Calculated properties

We ran r2SCAN on HSE06 geometries on Y on Si's site in α-quartz SiO2 (P3221) (charge +1, spin 1, about C1 symmetry, nucleus: O with 1 Si at 1.66 Å, with the most spin) (remark: a lower, rearranged state exists) and found that its quadrupole coupling eQVzz/h of ¹⁷O is -14.4 MHz and its net spin on the atom (in its Voronoi cell) is 0.932 electrons.
When an isolated Al2O3(010) slab of 3 cation layers built from the θ phase (C2/m) (clean slab, indexed to a 11.8 × 2.9 × 5.6 Å bulk cell) is calculated with r2SCAN on r2SCAN+rVV10 geometries (remark: not checked against measurements; the film left that phase as it relaxed, and what it became depends on the search), the excess energy per surface area (mean of both faces, relative to the crystal) is 1.353 J/m², the energy relative to the bulk α (corundum, R-3c) phase is 956.2 meV per cation and the magnitude of the difference between its faces' vacuum levels is 0.00 eV.
When S_Zr at the (0001) I2 stacking fault in zirconium (P6_3/mmc, #194) is calculated with r2SCAN, the distance from S to its nearest atom (on the site nearest the fault plane) is 2.751 Å, the distance from S to its nearest atom (far from the fault) is 2.816 Å and the relaxation volume (far from the fault) is -13.9 Å³.
When an In atom (with a share of the trapped electrons; neighbours O at 2.10, 2.30, 2.37 and 2.59 Å; nearest metal In at 2.76 Å; 1.81 Å from the defect) at an O vacancy (charge 0; the missing O was bonded to 3 In; nearest metals In at 1.8 Å, In at 2.0 Å, In at 2.6 Å, Ga at 3.4 Å and Ga at 4.0 Å) in amorphous 1:2:1 indium-gallium-zinc oxide is calculated with LAK ΔSCF on r2SCAN geometries (remark: not checked against measurements; a learned potential made the glass; includes a lasting rearrangement of the glass), the core-level In 3d binding-energy shift (relative to its element's mean in the defect-free film) is -0.44 eV.
We ran ωB97M-V/SMD//B3LYP-D4 on the aqueous cleavage of the Si-Br bond of Si(SiH3)3-Br (a cluster model of silicon after a halogen's etch) by water (helped by NH4⁺) (extra explicit waters: 3, etchant: 1 M, mechanism: associative) (remark: this method missed its lab check) and found that its Gibbs energy of the reactant complex relative to the separated reactants (25 °C) is 29.9 kJ/mol, its Gibbs energy of the first transition state relative to the separated reactants (Si-O forms, 25 °C) is 35.1 kJ/mol, its Gibbs energy of the intermediate relative to the separated reactants (adduct, 25 °C) is 20.9 kJ/mol, its Gibbs energy of the second transition state relative to the separated reactants (Si-Br breaks and H transfer, 25 °C) is 23.7 kJ/mol and its Gibbs energy of the product complex relative to the separated reactants (25 °C) is 11.9 kJ/mol.
When a hydroxyl's O at interstitial H (charge +1) in amorphous InGaZnO4 with a low mass density of 5.24 g cm⁻³ is calculated with HSE06 ΔSCF on r2SCAN geometries (remark: a learned potential made the glass; without the cell's charged background, about 0.2 eV higher per unit of positive charge; some sites aren't minima in HSE06; some sites include a lasting rearrangement of the glass), the core-level O 1s binding-energy shift (relative to its element's mean in the defect-free film, mean over 31 sites) is 1.62 eV, the core-level O 1s binding-energy shift (relative to its element's mean in the defect-free film, lowest of 31 sites) is 0.45 eV, the core-level O 1s binding-energy shift (relative to its element's mean in the defect-free film, highest of 31 sites) is 2.28 eV, the core-level O 1s binding-energy shift (relative to its element's mean in the defect-free film, mean over the 5 sites where it's bonded to 1 Ga and 1 Zn) is 1.60 eV, the core-level O 1s binding-energy shift (relative to its element's mean in the defect-free film, mean over the 4 sites where it's bonded to 2 In) is 1.14 eV and the core-level O 1s binding-energy shift (relative to its element's mean in the defect-free film, mean over the 6 sites where it's bonded to 2 In and 1 Zn) is 1.39 eV.
When the reaction [C4H9S]* + AlMe2(OiPr) → Me* + [C4H9S]AlMe(OiPr) (AlMe2(OiPr) = isopropoxodimethylaluminium) at a full inhibitor layer of butanethiol (bound by BuSH → C4H9S* + ½ H2; 6.1 per nm²) on bare Cu(111) (1.48 nm² cell, gas at 10 Pa) is calculated with transition-state theory on rev-vdW-DF2//r2SCAN+rVV10 (remark: not checked against measurements; from a constrained structure, not a true saddle; the final products' energy is unknown; with estimated vibrations), the log10 of the net rate per site in s⁻¹, ignoring competing reactions (150 °C) is -43.4, the log10 of the net rate per site in s⁻¹, ignoring competing reactions (250 °C) is -35.4 and the log10 of the net rate per site in s⁻¹, ignoring competing reactions (350 °C) is -30.0.
We ran PBEsol on cubic cadmium(II) telluride and found that its lattice constant a is 6.495 Å. When it is measured, a = 6.481 Å.
When a substrate-free Hf0.5Zr0.5O2 film 3 cation layers thick, cut parallel to the (100) plane of the monoclinic P21/c crystal (bare, with alternating planes of hafnium and zirconium) is calculated with r2SCAN+rVV10 (remark: not checked against measurements; it may have no barrier to the lower form; only metastable), the mean bond length of O bound to 2 cations (at the face with the lower vacuum level) is 1.98 Å, the mean Bader charge of O bound to 2 cations (at the face with the lower vacuum level) is -1.26 e, the mean bond length of O bound to 3 cations (at the face with the lower vacuum level) is 2.16 Å and the mean Bader charge of O bound to 3 cations (at the face with the lower vacuum level) is -1.36 e.
We ran HSE06 on r2SCAN geometries on β-Ga2O3:Cl (C2/m) with [Cl] = 1.6×10²¹ cm⁻³ (2.78% of the O sites) (neutral dopant in a periodic supercell, site coordinated by 3 Ga (1 tetrahedral), undoped r2SCAN lattice parameters, C_s site symmetry, without SOC) (remark: not checked against measurements) and found that its dopant scattering potential for electrons (rms matrix element times cell volume, between states 0.67 Å⁻¹ apart and 1.21 eV from the band edge) is 34 eV Å³.
When the reactant complex of the gas-phase protolysis MnCp2 + N2H4 → Mn(NH2NH)Cp + CpH (sextet) is calculated with ωB97M-V//ωB97X-D3(BJ) (remark: not checked against measurements; a ground state's spin is unsure), the enthalpy at 298 K relative to the separated reactants is -44.6 kJ/mol.
We ran r2SCAN on a silicon–vacancy defect pair (Si_Hf–V_O) in hafnon (hafnium orthosilicate) (charge +2, Cs symmetry, local vibrational mode: the highest of 5, mostly of atoms other than the defect's Si, in a phonon gap) and found that its share of the mode's kinetic energy (on an O 1.83 Å from the defect's Si, the highest in share of 3 such) is 0.17, its share of the mode's kinetic energy (on a nearby Si, the higher in share of 2 such) is 0.10, its share of the mode's kinetic energy (on an O 1.83 Å from the defect's Si, the 2nd highest in share of 3 such) is 0.05, its share of the mode's kinetic energy (on an O 1.83 Å from the defect's Si, the 3rd highest in share of 3 such) is 0.04, its share of the mode's kinetic energy (on an O 1.89 Å from the defect's Si, the higher in share of 2 such) is 0.03 and its share of the mode's kinetic energy (on a Si 2.65 Å from the defect's Si) is 0.03.
When one Zn atom on free-standing monolayer 1H-NbS2 with one S vacancy in the upper face (at the transition state for passing through) is calculated with rev-vdW-DF2, the height above the sheet's mid-plane is -1.70 Å, the Bader charge of Zn is 0.73 e, the Hirshfeld moment of Zn is 0.00 μB, the net spin moment is 0 μB, the shortest Zn-S distance is 2.26 Å and the shortest Zn-Nb distance is 2.91 Å.
When the germanium–selenium neutral-atom pair in isolation (lowest state found, impact parameter b = 0, vs. E_cm) is calculated with scalar-relativistic r2SCAN (remark: not checked against measurements), the distance of closest approach (at 1000 eV) is 0.595 Å and the distance of closest approach (at 3000 eV) is 0.4142 Å.
We ran r2SCAN+rVV10 on the reaction WCl5 → WCl5* (in which the surface's Si-N bond parts) on amorphous Si3N4 with 4.3 NH2 and 4.3 NH per nm² (1.16 nm² cell) (remark: its edge-sharing tetrahedra may be unusually reactive; one patch of a glass that a learned potential made; the slab has a lower form) and found that its length of the new Cl-Si bond in the product is 2.17 Å.
We ran HISS on an interstitial scandium atom (Sc_i) in c-elemental silicon (total spin moment of 0 μB in the +3 charge state and 1 μB in the +2 charge state) (remark: such barriers missed their lab check, and real ones can be far lower) and found that its classical capture barrier from the configuration-coordinate curves (hole capture at charge +2) is 0.12 eV and its Marcus capture barrier (hole capture at charge +2) is 0.13 eV.
We ran PBEsol on wz-GaN:Ca,Hf with 16.7% Ca and 16.7% Hf as percentages of all cation sites ((0001) film, -2% biaxial strain, one Ga32Ca8Hf8N48 SQS) (remark: the same calculation in r2SCAN+rVV10 missed its lab check) and found that its optical permittivity perpendicular to c is 6.28 and its optical permittivity along c is 6.48.
When a short-circuited Ru(0001)/Hf0.5Zr0.5O2(111)/Ru(0001) capacitor with a polar Pca2_1 film (6 cation planes thick, ordered alloy, hcp Ru strained to fit the film, abrupt single-domain model, polarization counted from cubic fluorite, with W in place of all the outermost cations and 1 O added for each outermost cation at its top interface, polarized toward the top interface) is calculated with RPBE on r2SCAN+rVV10 geometries (remark: not checked against measurements; the film became distorted at an interface), the out-of-plane electric field in the film (negative if it opposes the polarization) is -2.3 MV/cm.
When the reaction H* + H* → H2(g) (recombinative desorption) at two neighbouring top atoms (C-H and C-H) on H-covered diamond(111) (in-plane supercell area of 0.88 nm²) is calculated with transition-state theory on RPBE//r2SCAN+rVV10 (remark: r2SCAN+rVV10 missed its lab check on barriers; a spin crossing wasn't calculated), the log10 of the rate constant of crossing the barrier in s⁻¹ (700 °C) is -5.2, the log10 of the rate constant of crossing the barrier in s⁻¹ (900 °C) is -1.7 and the log10 of the rate constant of crossing the barrier in s⁻¹ (1100 °C) is 0.7.
When the lithium–platinum neutral-atom pair in isolation (CM-frame energies, classical scattering off the repulsive wall of the lowest electronic state found) is calculated with scalar-relativistic Hartree-Fock (remark: not checked against measurements), the momentum-transfer cross section (at 100 eV) is 2.11 Å², the momentum-transfer cross section (at 300 eV) is 1.16 Å², the momentum-transfer cross section (at 1000 eV) is 0.534 Å² and the momentum-transfer cross section (at 3000 eV) is 0.227 Å².
When Ag in place of one Ni atom 0.3 Å below the Ni/Si-terminated NiSi(111) surface (axes b < a < c) is calculated with rev-vdW-DF2 (remark: this method missed its lab check on pure metals), the substitution energy (Ag taken from solid Ag, Ni returned to ferromagnetic solid Ni) is 1.22 eV and the segregation energy (from the like site 4.0 Å deep, negative if this site is favored) is -1.08 eV.
When polar orthorhombic (Pca21) Hf0.5Zr0.5O2 with Mg on 3.12% of the cation sites and compensating vacancies on 1.56% of the O sites ((001) layer under equibiaxial strain of -1%, one Zr16Hf15MgO63 special quasi-random cell, domain-wall-free switching with interchange of spacer and polar sublayers) is calculated with HSE06 on r2SCAN+rVV10 geometries, the calculated band gap (at the transition state) is 5.5 eV.
We ran HSE06 on an O vacancy near the interface of Al2O3 on Ga-terminated GaAs(001) (0.1 Å into the amorphous Al2O3 from interface 1, the upper cation-terminated (001) face of GaAs against Al2O3, total charge 0, reaction: the O vacancy + H2 → 2 H on its cations) (remark: one path at one site in one model; not checked against measurements) and found that its energy of the initial state relative to the neutral site alone and H2 in the gas is 0.59 eV, its energy of the transition state relative to the neutral site alone and H2 in the gas is 0.89 eV and its energy of the final state relative to the neutral site alone and H2 in the gas is -0.51 eV.
We ran HSE06 on an interstitial palladium atom (Pd_i) in monoclinic hafnium dioxide (remark: this charge state isn't settled) and found that its distance from the Pd atom to its nearest neighbour, O (charge +3) is 1.96 Å, its distance from the Pd atom to its nearest neighbour, O (charge +2) is 1.98 Å, its distance from the Pd atom to its nearest neighbour, O (charge +1) is 2.10 Å, its distance from the Pd atom to its nearest neighbour, O (charge 0) is 2.07 Å and its distance from the Pd atom to its nearest neighbour, O (charge -2) is 2.13 Å.